Computed values

hexagonal Pt2Si was studied in PBEsol, where its lattice constant a equals 6.491 Å, its lattice constant c equals 3.544 Å, its density equals 16.11 g/cm³, its mean distance to the nearest neighbour equals 2.420 Å, its shortest distance from Pt to its first shell of neighbours equals 2.371 Å and its longest distance from Pt to its first shell of neighbours equals 2.840 Å. Experimentally, it has a = 6.44, c = 3.573 Å (Fe2P type) and a density of 16.271 g/cm³ (β, Fe2P type, X-ray density).
Within PBEsol, rutile GeO2 (+0.5% biaxial strain in the (001) plane) is found to have a volume of 9.5 Å³ per atom. When unstrained GeO2 (P42/mnm) is measured, the volume is 9.26 Å³/atom (diffraction).
Within MACE-MPA-0 (machine-learned potential), Ni2CoFe (Pmm2) (+0.5% uniaxial strain along [001]) is found to have an energy relative to the unstrained cell of 0.188 meV/atom and a uniaxial stress, positive in tension of 1.068 GPa.
SiC (P3m1) was studied in GFN1-xTB (tight binding), where its volume equals 11.3 Å³ per atom. In experiments on SiC (R3m), the volume is 10.33 Å³/atom (diffraction).
Within PBE, Hg3Zr (Pm-3m) is found to have a density of 13.06 g/cm³, a mean distance to the nearest neighbour of 3.147 Å, a lattice constant a of 4.450 Å and a mean distance from the Hg site to its 12 nearest neighbours of 3.147 Å. When it is measured, a = 4.365 Å (ordered Cu3Au type).
Within GW (G0W0 from PBE), Zr2LaNaO6 (P4/mmm) is found to have a calculated smallest direct gap of 4.735 eV.
Nb2O5 (I4/mmm) was studied in PBE, where its calculated band gap equals 1.04 eV. Measurements on Nb2O5 (phase not stated) find a band gap of 3.48 eV.
InBi3S3Se3 (R3m) was studied in revPBE+D3(BJ), where its calculated smallest direct gap equals 0.508 eV.
Zn2HgS3 (P3m1) (+1% biaxial strain in the (0001) plane) was studied in PBEsol, where its volume equals 21.5 Å³ per atom.
HgCdSe2 (P-4m2) (+1% biaxial strain in the (001) plane) was studied in PBE, where its energy relative to the unstrained cell equals 0.625 meV/atom and its mean in-plane stress, positive in tension equals 0.354 GPa.
ScNa3F6 (Fm-3m) (on the lattice of Na3AlF6) was studied in WC (remark: doubtful: a control may not isolate what it is meant to, or may not be quite as described), where its mean electron effective mass equals 0.58 electron masses.
Sn5Li13 (P-3m1) (+1.6% uniaxial strain along [1-100], other dimensions held) was studied in r2SCAN, where its mean distance to the nearest neighbour equals 2.800 Å, its shortest distance from Li to its first shell of neighbours equals 2.763 Å and its longest distance from Li to its first shell of neighbours equals 3.420 Å.
Within LDA, TiZr2SSe5 (Cm) (at 1 GPa) is found to have a calculated band gap of 0.00 eV.
Zr2PbSrO6 (I-42m) was studied in SevenNet-l3i5 (machine-learned potential), where its formation energy equals -2.83 eV per atom.
Within PBE, CoPdB (Fmmm) is found to have a density of states within about 0.2 eV of the Fermi level of 0.885 states/eV per atom, a spin polarisation near the Fermi level of -49.05 % and a largest spin moment on one atom of 1.103 μB.
HfTi3CN3 (R3m) was studied in optB88-vdW, where its formation energy equals -1.80 eV per atom.
Within PBEsol, a free-standing 2D crystal of RhFeO4 is found to have a net magnetic moment of 0.36 μB per atom.
Within HSE06@PBE, BiLi2AsF12 (P-1) is found to have a calculated smallest direct gap of 4.916 eV.
ZnMg2O3 (P-3m1) (+0.75% biaxial strain in the (0001) plane) was studied in PBEsol, where its calculated smallest direct gap equals 3.075 eV.
Sn2HgCdS4 (P3m1) was studied in PET-OMat-S (machine-learned potential) (remark: doubtful: it relaxed to a cell whose proportions differ from the given one's by over 8%), where its bulk modulus equals 28 GPa.
Within LDA, ZnNaCO3F (P-6m2) (remark: without LO-TO splitting) is found to have a highest zone-center phonon frequency of 1514 cm⁻¹.
cubic AlLaO3 (Pm-3m) (at 9 GPa) was studied in LDA, where its lattice constant a equals 3.697 Å, its density equals 7.029 g/cm³, its mean distance to the nearest neighbour equals 2.002 Å and its shortest distance from Al to another atom equals 1.848 Å. In the lab, AlLaO3 (E2_1 (perovskite type), Pm-3m) at ambient pressure shows a = 3.79 Å. In the lab, AlLaO3 (pseudocubic perovskite, R-3c) at ambient pressure shows a density of 6.51 g/cm³ (single crystal, 298 K).
Within PET-OMAD-S+D3(BJ) (machine-learned potential), Al4Se3S (P3m1) is found to have an elastic constant C44 of 14.51 GPa.
NbMoCSi (R3m) was studied in LAK, where its density of states within about 0.2 eV of the Fermi level equals 0.813 states/eV per atom and its mean Fermi velocity equals 3.680 10⁵ m/s.